DFT results

1. barium copper oxide BaCu<sub>2</sub>O<sub>4</sub> [I4<sub>1</sub>/a]: r2SCAN+D3(BJ) volume 13.1 Å³/atom
2. scandium hafnium oxide Sc<sub>2</sub>HfO<sub>2</sub> [Immm]: OFR2 volume 13.3 Å³/atom
3. CaScTaIr<sub>2</sub> intermetallic [I-4m2]: WC volume 20.6 Å³/atom
4. omega-phase niobium metal: HSE06 volume 18.2 Å³/atom; vs measured: Nb (Im-3m): volume = 17.98 Å³/atom (diffraction)
5. indium aluminum phosphide In<sub>4</sub>Al<sub>3</sub>P<sub>7</sub> [R3m]: PBEsol volume 23.2 Å³/atom
6. In<sub>4</sub>P<sub>3</sub>As [P3m1], [0001] axis strained uniaxially by +0.8%: PBEsol+D3 volume 26.1 Å³/atom
7. cesium thallium niobium selenide CsTl<sub>2</sub>NbSe<sub>4</sub> [I-42m]: AM05 volume 34.4 Å³/atom
8. ZrPdCuSn intermetallic [F-43m]: r2SCAN volume 17.2 Å³/atom